optB88-vdW run on IrAl5 (No. 47), +2.4% equibiaxial strain in (010) finished: N(E) within ~0.2 eV of E_F = 0.358 states/eV per atom
DFT-HSE06 run on Cd2HgZnSe4 (No. 156) finished: computed E_g = 1.04 eV
DFT-PBEsol run on HfPt2Se4Te2 (No. 164), lattice fixed to that of TiPt2Se4Te2 (remark: doubtful) finished: N(E) within ~0.2 eV of E_F = 0.293 states/eV per atom
DFT-r2SCAN run on Cu3Co4Ge2 (No. 164) finished: mean atomic volume = 11.5 Å3/atom
optB88-vdW run on B11 TiAg (No. 129), under uniaxial strain of +2.4% in the [110] direction (remark: without LO-TO splitting) finished: ω_max(Γ) = 295 cm-1
DFT-r2SCAN run on CsRbGeBr4 (No. 107), +1% equibiaxial strain in (110) finished: unit-cell parameter a = 5.491 Å, unit-cell parameter c = 17.85 Å, D_calc = 3.769 g cm⁻³, average nearest-neighbor distance ⟨d_NN⟩ = 3.004 Å, minimum distance from Br to its nearest neighbors = 2.721 Å, first-shell Br bond distance (max.) = 2.962 Å
DFT-PBEsol run on CdCu2O3 (Pmmn) finished: N(E) within ~0.4 eV of E_F = 0.290 states/eV per atom, maximum zone-centre vibrational frequency of the computational cell = 575.1 cm-1
DFT-r2SCAN run on AuPt2Zn (No. 119), -1% equibiaxial strain in (001) finished: N(E) within ~0.2 eV of E_F = 0.557 states/eV per atom, avg. Fermi velocity v_F = 4.590 10⁵ m/s, energy relative to the unstrained structure = 1.385 meV/atom, average of the two in-plane principal stresses (tension taken as positive) = -1.430 GPa
r²SCAN0 run on InAlPSb (No. 25) finished: computed E_g = 1.74 eV
HSE06+D3(BJ) run on ZrTeHBr (R3m) finished: computed min. direct gap = 2.395 eV
OFR2 run on MnP-type IrSi (Pnma) finished: N(E) within ~0.4 eV of E_F = 0.433 states/eV per atom
WC run on SrLaAu2P2 (No. 164) finished: mean atomic volume = 22.4 Å3/atom
PET-MAD-S 1.6 (machine-learned potential) run on Ru2Al3 (No. 139), -4.5% equibiaxial strain in (110) finished: lowest zone-center optical phonon frequency (negative if imaginary) = 144.9 cm-1
DFT-HSE06 run on Zn3GeAl (P63mc) finished: computed E_g = 0.00 eV
DFT-r2SCAN run on CsSrCO3F (No. 187), +1.5% equibiaxial strain in (11-20) finished: total (electronic + ionic) dielectric constant = 6.8
DFT-HSE06 run on In2Al2P3As (No. 160) finished: computed min. direct gap = 1.751 eV
DFT-HSE06 run on BaMn2Sn2 (No. 139) finished: lowest zone-center optical phonon frequency (negative if imaginary) = 36.63 cm-1
r²SCAN+D3(BJ) run on Si3GeS4Se4 (P1) finished: ΔE_f = -0.59 eV/atom
MACE-MPA-0 (machine-learned potential) run on V4MoAl (No. 123) finished: ΔE_f = -0.09 eV/atom
HSE06+D3(BJ) run on Mo2SSe2Te (No. 160), -1.2% equibiaxial strain in (0001) finished: computed min. direct gap = 1.203 eV
TM run on BaHBrCl (No. 6) finished: computed E_g = 5.05 eV
DFT-r2SCAN run on ScTiCu4In2 (P4/mmm) finished: ΔE_f = -0.27 eV/atom
r²SCAN0 run on GaAl2N3 (No. 156) finished: computed min. direct gap = 5.408 eV [experimental value: GaAl2N3 (alloy, P63mc): band gap = 4.87 eV (film, optical transmittance and reflectance)]
ωB97X run on Ga4TeS3 (P3m1) finished: computed E_g = 5.17 eV